Calculated properties

Q: What does PBE give for intermetallic Mn5FeSn2 in Amm2 (biaxial ε_∥ = +2.4%, (010) plane)?
A: The theoretical energy band gap is 0.00 eV.

Q: What does LDA give for intermetallic Ni2Cu3Al3 in P-6m2 (remark: doubtful: it includes the strain energy of another functional's geometry)?
A: The E_f is -0.26 eV atom⁻¹.

Task: estimate the r2SCAN result for the strontium lead titanium oxide SrPbTi2O6 in Imm2 (uniaxial strain ∥ [001]: +3%, transverse dimensions constant).
Answer: hole conductivity effective mass (directional harmonic mean) 1.211 m0, strain-induced change in total energy 5.845 meV atom⁻¹ and uniaxial stress (+ tensile, − compressive) 4.725 GPa

Q: What does GFN1-xTB (tight binding) give for wurtzite GaN in P63mc?
A: The bulk modulus is 98 GPa.
Measurements on GaN (P63mc) find a bulk modulus of 195 GPa (wurtzite).

Task: estimate the PBEsol result for alpha-alane (AlH3) (biaxial ε_∥ = -1.5%, (10-10) plane).
Answer: length of lattice vector c 11.59 Å, theoretical density 1.604 g/cm3, average nearest-neighbour interatomic distance 1.716 Å, minimum distance from Al to its nearest neighbors 1.714 Å, d_max from Al to its first coordination shell 1.722 Å and relative change in the (10-10) interplanar spacing 0.362 %
In experiments on unstrained AlH3 (α, R-3c), a = 4.449, c = 11.804 Å and the density is 1.477 g/cm³.

Q: What does LAK give for intermetallic TiRu in Pm-3m (at p = 3 GPa)?
A: The density of states N(E) averaged over approximately E_F ± 0.2 eV is 0.207 states/eV per atom and the ⟨v_F⟩ is 6.884 10⁵ m/s.

Task: estimate the PBE result for half-Heusler ScNiBi (biaxial ε_∥ = -1.6%, (001) plane).
Answer: strain-induced change in total energy 6.664 meV atom⁻¹ and ⟨σ_∥⟩ (tension positive) -3.255 GPa

Q: What does WC give for BaPbN2C2S2Cl2 in Pm (remark: doubtful)?
A: The hole conductivity effective mass (directional harmonic mean) is 0.913 m0.

Q: What does PBEsol give for an ultrathin sheet of In2SeS?
A: The a-axis lattice constant is 3.908 Å, the average nearest-neighbour interatomic distance is 2.575 Å and the vertical distance between the top and bottom atoms is 5.246 Å.

Q: What does SevenNet-l3i5 (machine-learned potential) give for the cadmium manganese zinc telluride CdMn2ZnTe4 in R3m (+1.6% [11-20] uniaxial strain)?
A: The strain-induced change in total energy is 0.819 meV atom⁻¹ and the uniaxial stress (+ tensile, − compressive) is 0.511 GPa.

Q: What does PBE give for the titanium oxide TiO2 in P6_222 (remark: doubtful)?
A: The lowest q = 0 optical phonon frequency ν_opt (minus sign if imaginary) is 10.94 cm-1.

Task: estimate the PBE result for the potassium lanthanum chromium oxide KLaCr2O6 in P4/mmm.
Answer: net spin moment 0.40 μB per atom

Task: estimate the PBE result for Pb2ZrSnO6 in I4/m.
Answer: hole conductivity effective mass (directional harmonic mean) 0.834 m0

Q: What does MACE-MPA-0 (machine-learned potential) give for the scandium gallium aluminum nitride Sc3Ga2Al3N8 in Pm?
A: The Hill shear modulus is 68.40 GPa, the VRH Young's modulus is 178.4 GPa, the Poisson's ratio ν_H in the Hill approximation is 0.304, the longitudinal wave velocity of the polycrystalline aggregate is 7.834 km/s, the polycrystalline transverse sound velocity is 4.157 km/s and the Debye temperature (elastic) is 600.0 K.

Q: What does TPSS give for ZrSi3C2Ge2 in P3m1?
A: The density of states N(E) averaged over approximately E_F ± 0.2 eV is 0.365 states/eV per atom.

Task: estimate the MACE-MPA-0 (machine-learned potential) result for the chromium platinum selenide CrPtSe2 in P-3m1 (remark: without LO-TO splitting).
Answer: maximum zone-center phonon frequency (no LO-TO splitting) 176 cm-1

Q: What does PBEsol give for intermetallic IrNiCu4Ga4 in P4mm (-0.75% [001] uniaxial strain)?
A: The average strain perpendicular to the loading direction is 0.366 %.

Q: What does SevenNet-l3i5 (machine-learned potential) give for TlAlSiO4 in P6_3 (remark: without LO-TO splitting)?
A: The maximum zone-center phonon frequency (no LO-TO splitting) is 1033 cm-1.

Q: What does PBEsol give for the potassium molybdenum oxide K2MoO4 in Fd-3m?
A: The atomic volume is 17.3 Å^3/atom.
Measurements on K2MoO4 (C2/m) find a volume of 18.21 Å³/atom (diffraction).

Task: estimate the PBEsol0 result for the gallium phosphide GaP.
Answer: theoretical energy band gap 2.85 eV
When it is measured, the band gap is 2.25 eV (zincblende, indirect).

Q: What does r2SCAN give for Na2CdSiO4 in C222_1?
A: The E_f is -2.24 eV atom⁻¹.

Q: What does r2SCAN give for B27 TiSi (+2.4% [001] uniaxial strain)?
A: The density of states N(E) averaged over approximately E_F ± 0.2 eV is 0.292 states/eV per atom.

Task: estimate the LDA result for SnSiO4 in C2 (-0.8% [010] uniaxial strain).
Answer: CBM effective mass 0.71 m0

Task: estimate the BLYP result for the cadmium mercury telluride Cd5HgTe6 in P3m1.
Answer: theoretical minimum vertical band gap 0.409 eV

Q: What does PBE give for GeSi2N4 in Pm (-2% uniaxial strain along [001])?
A: The a-axis lattice constant is 7.819 Å, the unit cell dimension b is 2.993 Å, the length of lattice vector c is 7.656 Å, the theoretical density is 3.920 g/cm3, the average nearest-neighbour interatomic distance is 1.758 Å and the minimum distance from Si to its nearest neighbors is 1.719 Å.

Task: estimate the PBE result for intermetallic MnFePtNi in Pmmm.
Answer: a-axis lattice constant 3.659 Å, unit cell dimension b 3.776 Å, length of lattice vector c 3.794 Å, theoretical density 11.55 g/cm3 and average nearest-neighbour interatomic distance 2.629 Å

Task: estimate the PET-OMAD-S (machine-learned potential) result for Pb2Hg2SeTe3 in Cm.
Answer: atomic volume 33.9 Å^3/atom

Q: What does PBE give for ScVSi2 in Pmc21?
A: The density of states N(E) averaged over approximately E_F ± 0.2 eV is 0.374 states/eV per atom.

Q: What does PBEsol give for intermetallic NaAu5 in P6/mmm (remark: doubtful: it includes the strain energy of another functional's geometry)?
A: The E_f is -0.15 eV atom⁻¹.

Task: estimate the r2SCAN result for Mn in Im-3m (remark: not the ground state).
Answer: density of states N(E) averaged over approximately E_F ± 0.2 eV 1.862 states/eV per atom, ⟨v_F⟩ 2.456 10⁵ m/s, spin polarization ratio near the Fermi energy 76.56 % and maximum site-projected spin moment 1.176 μB
When Mn (α (A12), I-43m) is measured, the ordered moment is 0.5 μB (for Mn, 24g2 site).

Q: What does PET-OMat-S (machine-learned potential) give for W15Co in Pm-3m?
A: The Hill shear modulus is 128.6 GPa, the VRH Young's modulus is 334.8 GPa, the second-order elastic constant C11 is 444.4 GPa, the second-order elastic constant C12 is 199.6 GPa and the second-order elastic constant C44 is 132.9 GPa.

Q: What does mBJ give for BaMgHfZrO6 in I-4?
A: The hole conductivity effective mass (directional harmonic mean) is 1.524 m0.